{"compound": "B3P2As", "space_group": "No. 156", "system": "v_P^{×} defect (site 1 of 2), supercell of 24 atoms", "method": "HSE06 hybrid DFT", "remark": "doubtful: the cell, or its vacuum, may be too small for this result", "computed max. energy gap near E_F [eV]": 1.680, "computed energy of the lowest unoccupied state relative to the highest occupied state [eV]": 1.680, "net μ_spin per cell [μ_B]": 1, "highest spin moment of any atom [μ_B]": 0.339}
{"compound": "Pb2YSbO6", "space_group": "No. 12", "system": "v_Sb^{×} defect, supercell of 40 atoms", "method": "r2SCAN meta-GGA", "computed max. energy gap near E_F [eV]": 1.646, "computed energy of the lowest unoccupied state relative to the highest occupied state [eV]": 0.000}
{"compound": "tetragonal zircon bismuth vanadate", "space_group": "No. 141", "system": "H_O defect, 1 in every 24 substituted", "method": "HISS", "remark": "doubtful: the cell isn't fully relaxed", "computed max. energy gap near E_F [eV]": 3.398, "computed energy of the lowest unoccupied state relative to the highest occupied state [eV]": 3.398, "net μ_spin per cell [μ_B]": 1, "highest spin moment of any atom [μ_B]": 0.738}
{"compound": "CsH6AsC2Se2", "space_group": "No. 15", "system": "Bi_As defect, 1 in every 4 substituted", "method": "DFT (PBEsol)", "computed max. energy gap near E_F [eV]": 1.659, "computed energy of the lowest unoccupied state relative to the highest occupied state [eV]": 1.659}
{"compound": "Y2C3N6", "space_group": "No. 12", "method": "DFT-LDA", "computed max. energy gap near E_F [eV]": 2.311, "computed energy of the lowest unoccupied state relative to the highest occupied state [eV]": 2.311}
{"compound": "SnPbMgSe3", "space_group": "No. 156", "system": "Mg_Sn^{×} defect, supercell of 54 atoms", "method": "GW (G₀W₀@r2SCAN)", "computed max. energy gap near E_F [eV]": 0.695, "computed energy of the lowest unoccupied state relative to the highest occupied state [eV]": 0.695}
{"compound": "actinium oxybromide", "space_group": "No. 129", "system": "Se_Br defect, dopant: Se, 25%", "method": "MS1", "computed max. energy gap near E_F [eV]": 3.533, "computed energy of the lowest unoccupied state relative to the highest occupied state [eV]": 0.385}
{"compound": "MgCd4HgS6", "space_group": "Cm", "system": "neutral S vacancy (site 2 of 6), 36-atom cell", "method": "LAK", "computed max. energy gap near E_F [eV]": 1.894, "computed energy of the lowest unoccupied state relative to the highest occupied state [eV]": 1.894}
{"compound": "chalcopyrite CuAlS2", "space_group": "I-42d", "system": "Pt substituting for Al, 1 in 8", "method": "revM06", "computed max. energy gap near E_F [eV]": 1.991, "computed energy of the lowest unoccupied state relative to the highest occupied state [eV]": 0.000, "highest spin moment of any atom [μ_B]": 0.513, "lab value": "undoped CuAlS2 (I-42d): band gap 3.5 eV (optical absorption and thermoreflectance)"}
{"compound": "sodium strontium orthoborate", "space_group": "No. 14", "method": "HSE06 hybrid DFT", "computed max. energy gap near E_F [eV]": 5.621, "computed energy of the lowest unoccupied state relative to the highest occupied state [eV]": 5.621}
{"compound": "orthorhombic perovskite barium titanate", "system": "Lu_Ba defect, 1 in every 8 substituted", "method": "DFT (PBEsol)", "computed max. energy gap near E_F [eV]": 2.152, "computed energy of the lowest unoccupied state relative to the highest occupied state [eV]": 0.000, "lab value": "undoped BaTiO3 (tetragonal, P4mm): band gap 3.3 eV"}
{"compound": "Al2GaIn3Sb6", "space_group": "No. 3", "system": "Tl_Al defect, 1 in every 4 substituted", "method": "HSE06 hybrid DFT", "computed max. energy gap near E_F [eV]": 0.561, "computed energy of the lowest unoccupied state relative to the highest occupied state [eV]": 0.561}